## Cu5Zn4In in P4/mmm
GGA-PBEsol results
remark: without LO-TO splitting
highest optical phonon frequency at Γ: 206 cm⁻¹

## La2GaTe in R-3m
r²SCAN results
unit-cell edge length a: 4.379 Å
cell length c: 23.85 Å
density: 5.975 g cm⁻³
average nearest-neighbour interatomic distance: 3.189 Å

## Hf3Ta2VN6 in P3m1, trigonal
GGA-PBEsol results
remark: doubtful
V/N: 10.5 Å^3/atom

## CaZnO2 in Pmmn, orthorhombic, biaxially strained by -2.4% in the (001) plane
HSE06@PBE results
theoretical band gap: 4.38 eV

## Ce2Rh3Al in R-3m, rhombohedral, constrained to the La2Rh3Al lattice
r²SCAN results
magnetic moment: 0.28 μB per atom

## KTaN2 in Fd-3m, cubic
r²SCAN results
median of the energy distribution of optical transitions: 5.011 eV

## beta-Li3PO4 in Pmn21, -1% uniaxial strain along [100]
evGW@r2SCAN results
theoretical lowest direct band-gap energy E_dir: 10.33 eV
expt.: unstrained Li3PO4 (Pnma): optical gap = 8.16 eV (single crystal, 293 K, optical absorption edge at K = 100 cm-1)

## ordered Ge0.5Si0.5O2 in P-42_1m, tetragonal, biaxially strained by +1.6% in the (001) plane
HSE06@PBE results
theoretical band gap: 4.91 eV

## MgVO3 in Cmcm, -1% biaxial strain in the (010) plane
HSE06+BSE results
Eb^exc of the direct-exciton ground state: 3.253 eV
first bright exciton energy EX: 2.713 eV

## MnHgF2 in C2/m, monoclinic, (001) biaxial strain, ε∥ = +3%, ε⊥ = 0
GGA-PBEsol results
magnetic moment: 0.00 μB per atom

## ScMnNS in P4/mmm
GGA-PBEsol results
DOS near EF (about ±0.2 eV): 0.406 states/eV per atom
average vF: 5.485 10⁵ m/s
electron spin polarization in an energy window around EF: -28.31 %
GH: 86.11 GPa
isotropic Young's modulus in the Voigt–Reuss–Hill (VRH) scheme: 209.6 GPa
C11: 290.6 GPa

## Ta3NbSn2S12 in P1
GGA-PBEsol results
density: 5.270 g cm⁻³
average nearest-neighbour interatomic distance: 2.353 Å
unit-cell edge length a: 6.068 Å
lattice constant b: 6.537 Å
cell length c: 10.31 Å
d_avg (S site to first-shell neighbours): 2.445 Å

## C4H9NO4Se in Pc, at 3 GPa
r2SCAN+D3(BJ) results
distance from selenium to the furthest atom in its first coordination sphere: 1.932 Å
relative change in volume ΔV/V0: -11.75 %

## arsenic monoselenide (AsSe) in P2_1/c, monoclinic, at a pressure of 4 GPa
rev-vdW-DF2 results
V/N: 22.5 Å^3/atom
expt.: AsSe (P21/c) at ambient pressure: volume = 26.63 Å³/atom (diffraction)

## sulfur dioxide (SO2) in Aea2, orthorhombic, at a pressure of 1 GPa
r2SCAN+D3(BJ) results
electron effective mass: 2.10 mₑ

## barium hexafluorosilicate (BaSiF6) in Fm-3m, cubic
GGA-PBEsol results
ν_VRH: 0.342